formula	symmetry	system	theory	atomic volume [Å^3/atom]	experiment
PbSO4	Pmn21	-	PBE	15.7	-
HgZnS2	P3m1	-1% biaxial strain in the (0001) plane	LDA	21.3	-
Ga3 Mg1	Pm-3m, cubic	-	rev-vdW-DF2	18.4	-
ordered Cd0.25Zn0.75O	R3m, rhombohedral	under biaxial strain of +0.75% in the (0001) plane	PBEsol	12.9	-
h-BN	P63/mmc	-1% uniaxial strain along [1-100]	rev-vdW-DF2	8.9	unstrained BN (P63/mmc): volume = 9.04 Å³/atom (diffraction)
NaAuO2	C2/m	-	PBE	14.2	-
Cu1 H2 In1 O2	P-4m2, tetragonal	at 2 GPa	BLYP	11.5	-
Mo2 N6 Nb3 Zr1	P3m1, trigonal	under biaxial strain of +1.2% in the (0001) plane	PBE	11.1	-